Computed values

DFT-PBEsol gives Si3C [No. 160] (under an applied pressure of 15 GPa) (remark: doubtful) a lattice constant c of 17.96 angstrom.
Experimentally, unstrained KNbO3 (distorted perovskite, Amm2) has a density of 4.62 g/cm³. DFT-PBE predicts that rhombohedral KNbO3 [R3m] (-2.4% uniaxial strain along [11-20]) has a lattice constant c of 7.092 angstrom, a crystal density of 4.464 g cm⁻³, a mean nearest-neighbor separation of 2.067 angstrom and a distance from oxygen to the furthest atom in its first coordination sphere of 1.938 angstrom.
DFT-r2SCAN predicts that NaPF4 [No. 166] (remark: doubtful) has a lattice constant c of 16.68 angstrom.
Measurements on unstrained CuInSe2 (chalcopyrite, I-42d) find a = 5.8, c = 11.5 Å and a density of 5.77 g/cm³. DFT-PBEsol predicts that chalcopyrite CuInSe2 [No. 122] (biaxial ε∥ = +0.8%, (100) plane) has a lattice constant c of 11.70 angstrom, a crystal density of 5.762 g cm⁻³, a mean nearest-neighbor separation of 2.457 angstrom, a min. Cu–1NN distance of 2.403 angstrom, a distance from copper to the furthest atom in its first coordination sphere of 2.404 angstrom and an εzz (z normal to the (100) plane) of -1.094 %.
DFT-PBEsol gives InGa5N6 [No. 157] (biaxial ε∥ = -1%, (10-10) plane) a lattice constant c of 5.212 angstrom, a crystal density of 6.411 g cm⁻³, a mean nearest-neighbor separation of 1.948 angstrom, a min. Ga–1NN distance of 1.917 angstrom, a distance from gallium to the furthest atom in its first coordination sphere of 1.970 angstrom and an εzz (z normal to the (10-10) plane) of 0.718 %.
In experiments on unstrained Ni3S2 (heazelwoodite, rhombohedral, R32), a = 5.746, c = 7.134 Å. In experiments on unstrained Ni3S2 (heazlewoodite, R32), the density is 5.82 g/cm³. DFT-PBEsol predicts that rhombohedral Ni3S2 (-1.6% axial strain in the [11-20] direction) has a lattice constant c of 7.023 angstrom, a crystal density of 6.241 g cm⁻³, a mean nearest-neighbor separation of 2.203 angstrom, a min. Ni–1NN distance of 2.201 angstrom, a distance from nickel to the furthest atom in its first coordination sphere of 2.505 angstrom and an avg. transverse strain εT of 0.557 %.
As measured, AuO2F6 (P-1) has a = 4.933, b = 4.973, c = 5.006 Å (diffraction, on the paper's own axes). r2SCAN+D3(BJ) predicts that AuO2F6 [No. 2] (under an applied pressure of 8 GPa) (remark: doubtful) has a lattice constant c of 4.746 angstrom.
DFT-r2SCAN predicts that SnSi5C6 [No. 156] (biaxial ε∥ = +1.5%, (10-10) plane) has a lattice constant c of 15.82 angstrom, a crystal density of 3.980 g cm⁻³, a mean nearest-neighbor separation of 1.917 angstrom, a min. Si–1NN distance of 1.859 angstrom, a distance from silicon to the furthest atom in its first coordination sphere of 1.946 angstrom and an εzz (z normal to the (10-10) plane) of -0.492 %.
PBE+D3(BJ) gives AlB3P4 [No. 187] (remark: doubtful) a lattice constant c of 13.79 angstrom.
PBE+D3(BJ) predicts that SnC [No. 194] (remark: doubtful) has a lattice constant c of 8.047 angstrom.
DFT-PBEsol gives LiSr4Mg [No. 97] (biaxial ε∥ = -1.5%, (100) plane) a lattice constant c of 6.831 angstrom, a crystal density of 2.507 g cm⁻³, a mean nearest-neighbor separation of 3.554 angstrom, a min. Sr–1NN distance of 3.624 angstrom, a distance from strontium to the furthest atom in its first coordination sphere of 4.616 angstrom and an εzz (z normal to the (100) plane) of 1.951 %.
DFT-PBE gives ZrGeSi4N8 [No. 160] (biaxial ε∥ = +2%, (11-20) plane) a lattice constant c of 14.62 angstrom, a crystal density of 4.594 g cm⁻³, a mean nearest-neighbor separation of 1.873 angstrom, a min. Si–1NN distance of 1.752 angstrom, a distance from silicon to the furthest atom in its first coordination sphere of 2.062 angstrom and an εzz (z normal to the (11-20) plane) of -0.886 %.
DFT-PBE gives Lu2Ru2GeSi [Pmn21] (remark: doubtful) a lattice constant c of 7.221 angstrom.
Measurements on unstrained ZnSnO3 (ilmenite, R-3) find a = 5.284, c = 14.091 Å (powder X-ray diffraction). DFT-PBEsol gives ilmenite ZnSnO3 (biaxial ε∥ = -0.5%, (10-10) plane) a lattice constant c of 13.97 angstrom, a crystal density of 6.767 g cm⁻³, a mean nearest-neighbor separation of 2.028 angstrom, a min. O–1NN distance of 2.019 angstrom, a distance from oxygen to the furthest atom in its first coordination sphere of 2.304 angstrom and an εzz (z normal to the (10-10) plane) of 0.474 %.
Measurements on unstrained Sb8Te9 (R-3m) find a = 4.274, c = 102.69 Å (293 K, diffraction). PBE+D3(BJ) predicts that Sb8Te9 [R-3m] (-1% uniaxial strain along [11-20]) has a lattice constant c of 100.8 angstrom, a crystal density of 6.644 g cm⁻³, a mean nearest-neighbor separation of 3.015 angstrom, a min. Te–1NN distance of 2.995 angstrom, a distance from tellurium to the furthest atom in its first coordination sphere of 3.158 angstrom and an avg. transverse strain εT of 0.344 %.
DFT-PBEsol gives HfZr2N3 [No. 139] (biaxial ε∥ = -2%, (100) plane) a lattice constant c of 13.34 angstrom, a crystal density of 9.827 g cm⁻³, a mean nearest-neighbor separation of 2.212 angstrom, a min. N–1NN distance of 2.182 angstrom, a distance from nitrogen to the furthest atom in its first coordination sphere of 2.261 angstrom and an εzz (z normal to the (100) plane) of 1.437 %.
DFT-PBE gives PbSnSeTe [No. 123] (-1.5% axial strain in the [100] direction) a lattice constant c of 6.317 angstrom, a crystal density of 7.045 g cm⁻³, a mean nearest-neighbor separation of 3.152 angstrom, a min. Pb–1NN distance of 3.152 angstrom, a distance from lead to the furthest atom in its first coordination sphere of 3.158 angstrom and an avg. transverse strain εT of 0.462 %.
As measured, unstrained NbN (B1 (NaCl), Fm-3m) has a density of 8.43 g/cm³. DFT-PBE predicts that NbN [No. 109] (biaxial ε∥ = -1%, (100) plane) has a lattice constant c of 10.23 angstrom, a crystal density of 8.246 g cm⁻³, a mean nearest-neighbor separation of 2.216 angstrom, a min. N–1NN distance of 2.216 angstrom, a distance from nitrogen to the furthest atom in its first coordination sphere of 2.258 angstrom and an εzz (z normal to the (100) plane) of 0.427 %.
DFT-r2SCAN gives Ba2SrPbHf4O12 [No. 139] (-0.8% axial strain in the [100] direction) a lattice constant c of 16.57 angstrom, a crystal density of 8.678 g cm⁻³, a mean nearest-neighbor separation of 2.229 angstrom, a min. Ba–1NN distance of 2.903 angstrom, a distance from barium to the furthest atom in its first coordination sphere of 2.955 angstrom and an avg. transverse strain εT of 0.212 %.
PBE+D3(BJ) gives AlBN2 [No. 187] (remark: doubtful) a lattice constant c of 6.846 angstrom.
In the lab, unstrained RbLaS2 (α-NaFeO2 type, R-3m) shows a = 4.292, c = 22.89 Å (X-ray diffraction). DFT-r2SCAN gives RbLaS2 [No. 166] (biaxial ε∥ = +2.4%, (10-10) plane) a lattice constant c of 23.52 angstrom, a crystal density of 3.753 g cm⁻³, a mean nearest-neighbor separation of 3.046 angstrom, a min. La–1NN distance of 2.916 angstrom, a distance from lanthanum to the furthest atom in its first coordination sphere of 2.951 angstrom and an εzz (z normal to the (10-10) plane) of -1.494 %.
Experiment gives unstrained Ta5N6 (hexagonal, P63/mcm) a = 5.16, c = 10.27 Å (X-ray and neutron diffraction). DFT-PBE predicts that Ta5N6 [P63/mcm] (-0.8% uniaxial strain along [11-20]) has a lattice constant c of 10.47 angstrom, a crystal density of 13.38 g cm⁻³, a mean nearest-neighbor separation of 2.150 angstrom, a min. Ta–1NN distance of 2.136 angstrom, a distance from tantalum to the furthest atom in its first coordination sphere of 2.206 angstrom and an avg. transverse strain εT of 0.203 %.
As measured, unstrained TaMn2 (C14, P63/mmc) has a = 4.87, c = 7.96 Å. DFT-PBEsol gives TaMn2 Laves phase (biaxial ε∥ = -3%, (10-10) plane) a lattice constant c of 7.560 angstrom, a crystal density of 13.05 g cm⁻³, a mean nearest-neighbor separation of 2.418 angstrom, a min. Ta–1NN distance of 2.685 angstrom, a distance from tantalum to the furthest atom in its first coordination sphere of 2.962 angstrom and an εzz (z normal to the (10-10) plane) of 3.416 %.
DFT-r2SCAN gives HfW2MoN4 [No. 164] (biaxial ε∥ = +3%, (10-10) plane) a lattice constant c of 11.95 angstrom, a crystal density of 13.35 g cm⁻³, a mean nearest-neighbor separation of 2.219 angstrom, a min. Hf–1NN distance of 2.294 angstrom, a distance from hafnium to the furthest atom in its first coordination sphere of 2.317 angstrom and an εzz (z normal to the (10-10) plane) of -2.055 %.